{"formula": "InB₂NAsP", "sg": "Pm", "xc": "SevenNet-0 (machine-learned potential)", "atomic volume [A^3/atom]": 14.1}
{"formula": "NiNb2O6", "sg": "P42/mnm", "xc": "DFT (PBEsol)", "largest single-site spin moment (m_max) [μB]": 1.510, "energy per atom referenced to the Cmmm atomic arrangement [meV atom⁻¹]": -33.00}
{"formula": "InAgAuCo", "sg": "I-4m2", "case": "at 3 GPa", "xc": "r2SCAN+rVV10", "remark": "doubtful", "magnetic moment per atom [Bohr magnetons per atom]": 0.00}
{"formula": "WMo2Se2Te4", "sg": "P3m1", "xc": "vdW-DF-cx", "atomic volume [A^3/atom]": 24.3}
{"formula": "VTaSSe₃", "sg": "P3m1", "xc": "DFT-LDA", "electronic DOS in a window of about ±0.2 eV centered on the Fermi energy [states/eV per atom]": 0.659, "largest single-site spin moment (m_max) [μB]": 0.039, "spin polarization near the Fermi level [%]": -4.37}
{"formula": "Al₄CuCaGe₂", "sg": "R-3m", "xc": "AM05", "remark": "doubtful: it includes the strain energy of another functional's geometry", "heat of formation [eV atom⁻¹]": -0.28}
{"formula": "BaSF", "sg": "C2/m", "xc": "hybrid DFT (HSE06)", "computed E_g^dir [eV]": 3.768, "experimental value": "band gap 2.7 eV (optical reflectance)"}
{"formula": "L10 iron platinum", "case": "at 2 GPa", "xc": "hybrid DFT (HSE06)", "computed energy band gap [eV]": 0.00}
{"formula": "CuNi₇N₂", "sg": "P4/mmm", "case": "lattice fixed to that of Mn₇CuN₂", "xc": "DFT (r2SCAN)", "mean nearest-neighbor separation [Å]": 2.141, "Ni-site bond distance averaged over the first neighbor shell [Å]": 2.381}
{"formula": "Hf3ZrO8", "sg": "P-4m2", "case": "-1% biaxial strain in the (001) plane", "xc": "DFT-LDA", "computed energy band gap [eV]": 4.37}
{"formula": "HfTl₂MgTe₄", "sg": "P4/nbm", "xc": "PET-OMAD-S (machine-learned potential)", "heat of formation [eV atom⁻¹]": -0.52}
{"formula": "AuMn₅", "sg": "P-62m", "xc": "SevenNet-l3i5 (machine-learned potential)", "elastic stiffness constant C44 [GPa]": 28.28, "isotropic Poisson ratio (VRH)": 0.143, "isotropic aggregate V_P [km/s]": 2.767, "speed of sound (shear waves, polycrystal) [km/s]": 1.786, "elastic-constant Debye temperature T_D [K]": 236.4}
{"formula": "YBaSe₂F", "sg": "P4/mmm", "xc": "DFT (PBEsol)", "direction-averaged hole mass m_h (harmonic mean) [m_e]": 0.403, "Hill shear modulus [GPa]": 33.47, "isotropic Young's modulus in the Voigt–Reuss–Hill (VRH) scheme [GPa]": 84.77, "elastic stiffness constant C11 [GPa]": 128.8, "elastic stiffness constant C12 [GPa]": 29.60}
{"formula": "In5P2As3", "sg": "I-4m2", "xc": "DFT (PBEsol)", "remark": "without LO-TO splitting", "maximum zone-center phonon frequency (no LO-TO splitting) [cm⁻¹]": 308}
{"formula": "Sn₃Si₅C₈", "sg": "P3m1", "case": "at 0.5 GPa", "xc": "r2SCAN+rVV10", "lattice parameter a [Å]": 2.994, "c lattice constant [Å]": 26.87, "density ρ [g/cm³]": 4.720, "mean nearest-neighbor separation [Å]": 1.885, "shortest center-to-vertex distance in the Si coordination polyhedron [Å]": 1.813, "distance from silicon to the furthest atom in its first coordination sphere [Å]": 1.904}
{"formula": "Ge7Si2C3", "sg": "Cm", "xc": "DFT (PBEsol)", "electronic DOS in a window of about ±0.4 eV centered on the Fermi energy [states/eV per atom]": 0.092}